Computed values

1. K1 O3 Pd2 (R-3m): DFT-HSE06 computed band gap Eg 1.82 eV
2. Y3AgAl3Si2 (P-62m): DFT-r2SCAN computed band gap Eg 0.00 eV
3. Cu4 P3 Y1 (P4/mmm): DFT-r2SCAN computed band gap Eg 0.00 eV
4. Tl3VF6 (R-3m): GW (G0W0 from r²SCAN) computed band gap Eg 4.15 eV
5. Ca3 Cl8 Tl2 (C2/m): DFT-HSE06 computed band gap Eg 5.64 eV
6. C2 K2 Mn1 O6 (R-3m): r²SCAN+U computed band gap Eg 4.29 eV
7. Ga1 P1 S3 Te1 (P1): r²SCAN+rVV10 computed band gap Eg 1.59 eV
8. Cu1 Ir1 O6 Zn2 (P21/c): DFT-HSE06 computed band gap Eg 1.23 eV
9. F7 H1 I1 Tl1 (P-1): DFT-HSE06 computed band gap Eg 5.71 eV
10. Co2 Mn1 Ni1 Te6 (R3): DFT-HSE06 computed band gap Eg 0.00 eV
11. C18H16N2S4 (P21/c): DFT-HSE06 computed band gap Eg 4.11 eV
12. B6 Ba2 Ca1 O12 (R-3): GW (G0W0 from r²SCAN) computed band gap Eg 8.17 eV; vs measured: optical gap = 6.97 eV (single crystal, UV transmission cutoff)